SrCl2·2H2O (C2/c): calculated and measured properties

Formation energy: calculated: r2SCAN+rVV10 -1.719 eV/atom; r2SCAN+D3 -1.715 eV/atom | experiment: -1438 kJ/mol for SrCl2(H2O)2, or -1.656 eV/atom (formation enthalpy, 298 K); -1436 kJ/mol for SrCl2(H2O)2, or -1.654 eV/atom (formation enthalpy, single crystal)
Volume: calculated: r2SCAN+rVV10 13.05 Å³/atom; r2SCAN+D3 13.13 Å³/atom | experiment: 13.43 Å³/atom (300 K, diffraction); 13.23 Å³/atom (2 K, diffraction)
Density: calculated: r2SCAN+D3 2.73 g/cm³; r2SCAN+rVV10 2.75 g/cm³ | experiment: 2.67 g/cm³